| compound | symmetry | case | functional | remark | result | expt. |
|---|---|---|---|---|---|---|
| 8H-SiC | - | starting from the P63mc structure | DFT (PBEsol) | - | mean atomic volume 10.4 Å³/atom | volume 10.34 Å³/atom (8-layer polytype, diffraction) |
| CrRbSi3O8 | P-1, #2 | - | PBE+U | - | lattice parameter along the a axis 7.266 Å; unit-cell edge length b 7.809 Å; c 8.412 Å | - |
| Bi2SSeTe | - | atomically thin sheet | DFT-LDA | - | hole effective mass mh* harmonically averaged over directions 0.580 m₀ | - |
| Al2CoO4 spinel | - | biaxial ε∥ = +3.6%, (001) plane | DFT (PBEsol) | - | mean atomic volume 9.7 Å³/atom | - |
| Ge2As2Te5 | P-3m1, #164 | biaxial ε∥ = -1%, (0001) plane | rev-vdW-DF2 | - | E_strain 1.506 meV per atom; half-trace of the in-plane stress tensor (compression negative) -0.904 GPa | - |
| ZrSi3C2Ge2 | R3m | at 10 GPa | DFT (PBE) | - | mean atomic volume 14.2 Å³/atom | - |
| AlPtLa2Si2 | Imm2, #44 | - | DFT (r2SCAN) | - | DOS within ~0.2 eV of EF 0.540 states/eV per atom | - |
| NbTaPdS6 | - | atomically thin sheet, +6% uniaxial strain along the shortest lattice vector, other dimensions fixed | DFT (PBE) | - | electron work function 5.81 eV | - |
| Zr2SrBaO6 | I-42m, #121 | - | DFT (PBE) | - | average electron effective mass 0.72 m₀ | - |
| TiHfO4 | C2/m, #12 | biaxial ε∥ = -0.8%, (001) plane | DFT (PBEsol) | - | mean atomic volume 12.4 Å³/atom | - |
| Zr2Hf3N5 | C2/m, #12 | biaxial ε∥ = +1.5%, (001) plane | DFT (PBE) | - | mean atomic volume 12.1 Å³/atom | - |
| Al2NP | P3m1, #156 | - | PBE0 | - | calculated lowest direct bandgap 0.855 eV | - |
| rock-salt PbTe | Fm-3m, #225 | - | DFT (PBEsol) | - | calculated lowest direct bandgap 0.764 eV | smallest direct gap 0.32 eV (rocksalt, 300 K) |
| AlYO3 | Imma, #74 | -0.75% [100] uniaxial strain | DFT (r2SCAN) | - | E_strain 0.717 meV per atom; uniaxial normal stress (compression negative) -2.774 GPa | - |
| Li4OI2 | I4/mmm, #139 | - | DFT (PBEsol) | - | average electron effective mass 0.65 m₀ | - |
| BiSbO4 | Cmmm, #65 | biaxial ε∥ = +1.6%, (001) plane | DFT-LDA | - | mean atomic volume 14.5 Å³/atom | unstrained BiSbO4 (C2/c): volume 12.86 Å³/atom (293 K, diffraction) |
| Cu2LaBaO6 | P4/mmm, #123 | - | DFT (PBE) | - | bulk elastic modulus 143 GPa | - |
| SnBa3O4 | - | atomically thin sheet, fixed Sr3SnO4 cell | hybrid DFT (HSE06) | doubtful | IP 3.30 eV | - |
| In3As2Sb | Cm, #8 | - | DFT (PBEsol) | - | mean atomic volume 30.3 Å³/atom | - |
| SnMgN2 | R3m, #160 | - | revPBE+D3(BJ) | - | formation energy -0.41 eV atom⁻¹ | - |
| trigonal Se | P3221 | -2.25% uniaxial strain along [11-20], other dimensions held | PBEsol+D3(BJ) | doubtful: it relaxed to a cell whose proportions differ from the given one's by over 8% | E_strain 3.097 meV per atom; uniaxial normal stress (compression negative) -1.642 GPa | - |
| Ta4GeC3 | P-43m | - | DFT-LDA | - | lattice parameter along the a axis 4.995 Å; calculated density 11.09 g cm⁻³; average nearest-neighbor distance 2.128 Å; shortest bond length from Ge to its first coordination sphere 2.506 Å; maximum distance from Ge to its first-shell neighbors 2.506 Å | - |
| Cs4CaNi3F12 | R-3m | - | PBE+U | - | mean atomic volume 17.5 Å³/atom | - |
| SnZrGe2Si2N8 | Pm | +1.5% biaxial strain in the (010) plane | r2SCANh | - | calculated VBM–CBM gap 2.73 eV | - |
| Fe5Co4Ni | P4/mmm | - | DFT (PBEsol) | - | spin polarization P close to the Fermi level -68.24 %; highest spin moment of any atom 2.722 Bohr magnetons | - |
| TiSi | Cmmm | +1.5% uniaxial strain along [001] | DFT (PBE) | - | DOS within ~0.2 eV of EF 0.585 states/eV per atom; E_strain 1.537 meV per atom; uniaxial normal stress (compression negative) 2.170 GPa | - |
| WSTe | R3m, #160 | P = 4 GPa | PBE0 | - | calculated lowest direct bandgap 2.555 eV | - |
| Ag5Cl4Br | C2/m | +3% biaxial strain in the (001) plane, other dimensions held | GFN1-xTB (tight binding) | - | calculated lowest direct bandgap 2.000 eV | - |
| ScRbO2 | P6_3/mmc, #194 | -4.5% biaxial strain parallel to (0001), zero out-of-plane strain | DFT (r2SCAN) | - | average electron effective mass 0.59 m₀ | - |
| tetragonal TiBaO3 | P4mm, #99 | biaxial ε∥ = -1%, (001) plane | rigid-ion Morse (force field) | doubtful | E_strain 1.741 meV per atom; half-trace of the in-plane stress tensor (compression negative) -2.186 GPa | - |
| CuCo | P-6m2, #187 | +2% strain along the [11-20] axis, no transverse cell relaxation | WC | - | net magnetization 0.77 μ_B/atom | - |
| MoSnCu6S8 | Pm, #6 | biaxial ε∥ = -1%, (001) plane | DFT (PBEsol) | - | mean atomic volume 18.2 Å³/atom | - |